DFT results

formula, symmetry, case, theory, remark, result, experiment
rhombohedral ScSbSTe₂, R3m, -, LDA (VWN), -, density of states at the Fermi energy 0.009 states/eV per atom, -
CdZn5Te3Se3, Cm, -, PET-OMAD-S (machine-learned potential), -, volume 26.1 Å3/atom, -
cubic Na₆AgAuO₂, Fm-3m, -, BLYP+D3(BJ), -, harmonic average of the effective mass of holes over crystal directions 0.438 m₀; polycrystalline shear modulus in the Voigt-Reuss-Hill approximation 26.63 GPa; E_VRH 65.36 GPa; highest Gamma-point phonon wavenumber of the calculated cell 436.1 cm⁻¹; mixing enthalpy with respect to Pm-3m Na₃AuO and Pm-3m Na₃AgO -0.166 meV/atom, -
zinc-blende HgSe, F-43m, "(110) surface, 4.3 Å film", PET-OMAD-S (machine-learned potential), -, surface formation energy 0.15 J/m², -
Ge2SiN4, R3m, "neutral Si vacancy (4-fold site), 28-atom cell, from the pure elements", DFT (LDA), doubtful: it includes the strain energy of another functional's geometry, formation energy E_f 10.10 eV, -
SnSSe, Cm, -, HSE06@PBE, -, calculated min. direct gap 1.537 eV, -
SiO2, Pna21, "(010) surface, 10.6 Å film", DFT-PBEsol, -, surface formation energy 2.03 J/m², SiO2 (phase not stated): mean surface energy 0.307 J/m² (silica)
tetragonal ordered TiPtGe₀.₅Si₀.₅, P-4m2, "As_Ge center, 1 in 4", optB88-vdW, doubtful: it includes the strain energy of another functional's geometry, energy of substitution 0.81 eV, -
trigonal WTeMoO₉, P3m1, -, HSEsol, doubtful: it includes the strain energy of another functional's geometry, mixing enthalpy with respect to P-3m1 W₂MoO₉ and P-3m1 Te₂MoO₉ -24.90 meV/atom, -
rhombohedral ordered Si₀.₅Ge₀.₂₅Sn₀.₂₅, R3m, -, DFT (r2SCAN), -, lattice parameter a 4.089 Å; unit-cell parameter c 20.11 Å, -
Sn4SeS3, Pm, "sheet, 2 layers", rev-vdW-DF2, doubtful, valence band maximum below the vacuum level 4.36 eV, -
orthorhombic molybdenum monoboride(001) surface, -, 9.2 Å film, DFT (r2SCAN), -, vacuum work function 4.27 eV, -
rocksalt zirconium nitride, Fm-3m, -, PET-OMat-S (machine-learned potential), -, bulk modulus K 239 GPa, bulk modulus 248 GPa
monoclinic Ti₃CN₂, C2/m, "neutral V_Ti center (site 3 of 4), 36-atom cell", DFT (r2SCAN), -, DOS near EF (about ±0.4 eV) 0.281 states/eV per atom, -
tetragonal Hf₄CN₃, I4/mmm, -, MACE-MPA-0 (machine-learned potential), -, formation energy from the elements -1.67 eV per atom, -
ordered Al₀.₅Ga₀.₅Te₀.₅Se₀.₂₅S₀.₂₅, -, free-standing 2D crystal, DFT-PBEsol, doubtful, valence band maximum below the vacuum level 4.97 eV, -
trigonal Mg₂ZnO₃, P-3m1, "neutral V_O center (next to 6 Mg), under +1.2% of biaxial strain in the (0001) plane ({111} on the underlying cubic axes), 24-atom cell", HSE06@PBE, -, calculated width of the largest electronic gap close to EF 2.142 eV; calculated energy gap between occupied and unoccupied states 2.093 eV, -
AgPb4O4Cl, P4/n, "sheet, 1 layer", rev-vdW-DF2, -, valence band maximum below the vacuum level 5.61 eV, -
Ta5NbC3N3, Imm2, "neutral N vacancy (next to 5 Ta), 36-atom cell, from the pure elements", DFT-PBEsol, -, formation energy E_f 2.85 eV, -
tetragonal NaAuF₄ (sodium tetrafluoroaurate), I4/mcm, "Sn_Au center, 1 in 4", DFT-PBE, -, lattice parameter a 5.699 Å; unit-cell parameter c 11.05 Å; average nearest-neighbor distance at the 4-coordinate dopant site 1.999 Å; atomic volume change ΔΩ/Ω0 0.561 %, -
orthorhombic ordered Ga₀.₅Al₀.₅N, Pmn2₁, -, PET-OMAD-S (machine-learned potential), -, bulk modulus K 189 GPa, -
Ti3Co3GeSi2, P-62m, "As substituting for Si, 25% As", DFT (LDA), -, lattice parameter a 5.949 Å; unit-cell parameter c 3.690 Å; average nearest-neighbor distance at the 9-coordinate dopant site 2.486 Å; atomic volume change ΔΩ/Ω0 0.685 %, -
rhombohedral ordered Ge₀.₁₂₅Si₀.₈₇₅, R3, "Ga_Ge center, 1 in 4", DFT-PBEsol, -, DOS near EF (about ±0.4 eV) 0.143 states/eV per atom, -
W3Ge2Si4, Fmm2, "(100) surface, 4.6 Å film", DFT-PBE, -, vacuum work function 4.74 eV, -